Q: What does DFT (LDA) give for MoPt2Al (No. 123) (remark: without LO-TO splitting)?
A: The highest phonon wavenumber at q = 0 (without LO–TO splitting) is 346 cm^-1.

Q: What does HLE17 give for GeAs2Te4 (No. 166) (ε_biax = -1.2% in the (0001) plane)?
A: The calculated VBM–CBM gap is 0.52 eV.

Q: What does DFT-r2SCAN give for NbAg2 (P6/mmm) (at 12 GPa)?
A: The near-Fermi-level density of states (DOS, window half-width ≈ 0.2 eV) is 0.263 states/eV per atom and the average Fermi velocity is 5.856 10⁵ m/s.

Task: estimate the vdW-DF3-opt2 result for YZn2Ga2 (No. 139) (at p = 4.5 GPa).
Answer: calculated VBM–CBM gap 0.00 eV

Task: estimate the MS-B86bl result for MnCo5Ni2 (No. 139) (remark: doubtful: it includes the strain energy of another functional's geometry).
Answer: ΔH_f -0.07 eV/atom

Task: estimate the DFT (LDA) result for Ag2TeBr6 (No. 148).
Answer: ΔH_f -0.63 eV/atom

Q: What does r2SCAN+SOC give for Ti2CoPb (No. 216)?
A: The near-Fermi-level density of states (DOS, window half-width ≈ 0.2 eV) is 0.251 states/eV per atom, the maximum atom-resolved spin moment is 1.444 Bohr magnetons and the highest atom-resolved orbital moment m_L in absolute value is 0.015 Bohr magnetons.

Q: What does DFT-r2SCAN give for Ga4P3As (P3m1) (+1% biaxial strain in the (11-20) plane)?
A: The average volume per atom is 21.2 Å³ per atom.

Task: estimate the DFT-r2SCAN result for TiRu5Al4 (No. 123).
Answer: ΔH_f -0.75 eV/atom

Task: estimate the DFT-r2SCAN result for VIrMn (No. 194).
Answer: near-Fermi-level density of states (DOS, window half-width ≈ 0.2 eV) 1.065 states/eV per atom

Q: What does TPSSh give for TiIrBi (F-43m)?
A: The average volume per atom is 20.4 Å³ per atom.

Task: estimate the HSE06+D3 result for arsenic trifluoride (No. 40).
Answer: D_calc 3.201 g/cm³, mean NN distance 1.748 Å, a-axis lattice constant 7.204 Å, b lattice parameter 7.463 Å, unit cell dimension c 5.092 Å and ⟨d⟩ from the As site to its 3 NNs 1.748 Å

Q: What does rVV10+SOC give for MoV2S4Se2 (No. 164)?
A: The net magnetic moment μ is 0.16 μB per atom.

Q: What does PBE0 give for AuCuInGaTe2Se2 (No. 1)?
A: The average volume per atom is 27.4 Å³ per atom.

Q: What does HSE06+D3 give for Na2HfI6 (No. 148)?
A: The calculated VBM–CBM gap is 3.19 eV.

Task: estimate the TPSSh result for r-boron nitride ([11-20] axis strained uniaxially by -1.5%).
Answer: calculated lowest direct bandgap 5.709 eV
Experimentally, BN (hexagonal (layered), P63/mmc) has a smallest direct gap of 6.42 eV (film, 300 K, photocurrent excitation spectroscopy).

Task: estimate the DFT-r2SCAN result for ZnAl4P4S (No. 160).
Answer: ΔH_f -0.80 eV/atom

Task: estimate the DFT-PBEsol result for Sr3SSe2 (No. 71).
Answer: static dielectric constant ε_0 11.7

Task: estimate the HSE06+BSE result for KAs4O6Br (No. 191).
Answer: binding energy E_b of the lowest-energy direct exciton 0.723 eV, first bright exciton energy E_X 3.788 eV and RI at 589 nm (incl. excitons) 2.136

Task: estimate the DFT-PBEsol result for Ga3AlN2Sb2 (No. 35) (remark: without LO-TO splitting).
Answer: highest phonon wavenumber at q = 0 (without LO–TO splitting) 681 cm^-1

Q: What does DFT (LDA) give for 2H-molybdenum ditelluride?
A: The average volume per atom is 24.1 Å³ per atom.
In the lab, it shows a volume of 24.96 Å³/atom (diffraction).

Q: What does rVV10 give for W3MoSe2Te6 (No. 156) ([1-100] axis strained by +2.4%, remaining dimensions unchanged) (remark: without LO-TO splitting)?
A: The highest phonon wavenumber at q = 0 (without LO–TO splitting) is 273 cm^-1.

Q: What does DFT-r2SCAN give for Ba3As6N8O6 (No. 147)?
A: The electron effective mass m* is 0.42 m₀.

Task: estimate the DD-PBE0+SOC result for barium trisulfide (No. 41).
Answer: calculated VBM–CBM gap 2.65 eV
In the lab, BaS3 (P-421m) shows a band gap of 2.51 eV (nanostructure, diffuse reflectance).